PdTaNbSe6 in Cm, No. 8, +1.5% isotropic strain within the (001) plane
functional: r2SCAN+rVV10
length of lattice vector a: 12.80 Å
lattice parameter b: 3.433 Å
unit-cell parameter c: 10.49 Å
crystal density: 6.907 g/cm3
mean nearest-neighbour (NN) spacing: 2.530 Å
shortest Ta–neighbor distance in the first coordination shell: 2.611 Å

C1b MnPtSn
functional: DFT (PBE)
formation energy per atom: -0.3 eV atom⁻¹

SbTe2I in Pmma, No. 51
functional: WC
density of states within about 0.2 eV of the Fermi energy: 0.314 states/eV per atom

ordered HfS1.5Se0.5, 2D sheet, uniaxial ΔL/L_0 = +0.75% along the in-plane direction orthogonal to a shortest lattice vector
functional: PET-OMat-S+D3(BJ) (machine-learned potential)
lowest optical-branch frequency at the BZ center (negative for an imaginary mode): 48.05 cm⁻¹

Sc5InN6 in Cmmm, No. 65, -1% isotropic strain within the (100) plane
functional: r2SCAN meta-GGA
longest In–neighbour distance in the first coordination sphere: 2.315 Å
strain component in the direction normal to (100): 0.642 %

beta-tin elemental silicon in I4_1/amd, No. 141
functional: r2SCAN meta-GGA
volume per atom: 15 Å^3/atom
expt.: Si (Fd-3m): volume = 20.02 Å³/atom (diffraction)

wurtzite gallium mononitride in P6_3mc, No. 186, [1-100] axis strained uniaxially by -1.2%
functional: GFN1-xTB (tight binding)
strain energy: 0.859 meV atom⁻¹
stress along the uniaxial loading direction (positive for tension): -1.769 GPa

Hf3Si3N8 in P-6, No. 174
functional: MACE-MPA-0+D3(BJ) (machine-learned potential)
remark: without LO-TO splitting
highest phonon wavenumber at q = 0 (without LO–TO splitting): 821 cm⁻¹

Mn2Al2PbSn in P4mm, No. 99
functional: MACE-MPA-0 (machine-learned potential)
arithmetic mean of the Voigt and Reuss shear moduli: 37.50 GPa
E_VRH: 94.49 GPa
second-order elastic constant C11: 123.0 GPa
second-order elastic constant C12: 15.07 GPa
second-order elastic constant C13: 46.16 GPa
second-order elastic constant C33: 139.3 GPa

Ba2SnTiO6 in P4/mmm, No. 123, -0.8% isotropic strain within the (001) plane
functional: DFT (PBE)
strain energy: 1.817 meV atom⁻¹
⟨σ_∥⟩ (tension positive): -2.438 GPa

CdZn5O6 in P3m1, No. 156
functional: MACE-MPA-0 (machine-learned potential)
K_0: 118 GPa

hexagonal indium mononitride, -1.2% isotropic strain within the (0001) plane
functional: DFT (PBE)
lowest optical-branch frequency at the BZ center (negative for an imaginary mode): 81.38 cm⁻¹

mullite-type Bi2Al4O9, [010] axis strained uniaxially by -1%
functional: DFT (PBE)
volume per atom: 12 Å^3/atom
expt.: unstrained Bi2Al4O9 (Pbam): volume = 11.87 Å³/atom (diffraction)

PbC in P-6m2, No. 187
functional: r2SCAN meta-GGA
remark: doubtful: it includes the strain energy of another functional's geometry
energy relative to the R-3m phase: 1044 meV atom⁻¹

Be3ZnO4 in I-42m, No. 121, +1.5% isotropic strain within the (001) plane
functional: DFT (PBEsol)
volume per atom: 8 Å^3/atom

CuIn2Sn2 in C2/c
functional: DFT (PBEsol)
shortest Sn–neighbor distance in the first coordination shell: 2.694 Å
longest Sn–neighbour distance in the first coordination sphere: 2.733 Å

BaSeO in Cc, No. 9
functional: DFT (PBEsol)
mean distance between the O site and its first-shell neighbors: 1.879 Å

BiVS4 in P-6m2
functional: r2SCAN+rVV10
density of states within about 0.2 eV of the Fermi energy: 0.531 states/eV per atom
spin polarization near the Fermi level: 18.74 %
maximum atom-resolved spin moment: 1.194 μ_B

cubic indium monoarsenide in F-43m, No. 216, -1.5% isotropic strain within the (001) plane
functional: DFT (PBEsol)
lowest optical-branch frequency at the BZ center (negative for an imaginary mode): 213.8 cm⁻¹

ordered GeS0.6Te0.4 in R-3m, No. 166
functional: SevenNet-l3i5 (machine-learned potential)
remark: without LO-TO splitting
highest phonon wavenumber at q = 0 (without LO–TO splitting): 258 cm⁻¹

SnGeSi4O12 in C2, No. 5
functional: HSE06@PBE
calculated bandgap energy: 5.6 eV

europous carbonate in R3m, No. 160, at the lattice parameters of BaCO3
functional: DFT (PBE)
maximum atom-resolved spin moment: 6.685 μ_B

ordered Ge0.25Si0.75 in P3m1, No. 156, -2.4% isotropic strain within the (0001) plane
functional: CHGNet 0.3.0 (machine-learned potential)
strain energy: 10.07 meV atom⁻¹
⟨σ_∥⟩ (tension positive): -3.270 GPa

TaNbAsP in Imm2, -2% biaxial strain in the (001) plane
functional: DFT (PBE)
length of lattice vector a: 3.308 Å
lattice parameter b: 3.364 Å
unit-cell parameter c: 11.82 Å
crystal density: 9.590 g/cm3
mean nearest-neighbour (NN) spacing: 2.543 Å
shortest As–neighbor distance in the first coordination shell: 2.584 Å

CsKCl2 in R-3m, +0.5% biaxial strain in the (0001) plane
functional: DFT (PBEsol)
calculated bandgap energy: 4.9 eV

2H-carborundum in P6_3mc, No. 186, -0.75% isotropic strain within the (0001) plane
functional: LAK
strain energy: 2.400 meV atom⁻¹
⟨σ_∥⟩ (tension positive): -4.861 GPa

griceite (lithium fluoride)
functional: DFT (PBE)
m_e*: 0.90 m_e

farringtonite-type Co3P2O8 in P2_1/c, No. 14
functional: PBE+U
length of lattice vector a: 5.085 Å
lattice parameter b: 8.439 Å
unit-cell parameter c: 8.912 Å
β angle of the conventional unit cell: 120.3 deg
expt.: a = 5.063, b = 8.363, c = 8.789 Å (monoclinic, alpha-Mg3P2O8 type, powder XRD, on the paper's own axes)

MoSi3C4 in P3m1, No. 156
functional: GFN1-xTB (tight binding)
density of states within about 0.2 eV of the Fermi energy: 0.426 states/eV per atom

TiNbMo2 in P2/m, No. 10
functional: DFT-LDA
density of states within about 0.2 eV of the Fermi energy: 1.113 states/eV per atom
mean carrier speed at the Fermi energy: 3.978 10⁵ m/s

In3P2As in P3m1, No. 156
functional: DFT (PBE)
volume per atom: 28 Å^3/atom

NaFeSn2O6 in C2/c, No. 15
functional: MACE-MPA-0 (machine-learned potential)
remark: not the ground state; without LO-TO splitting
highest phonon wavenumber at q = 0 (without LO–TO splitting): 644 cm⁻¹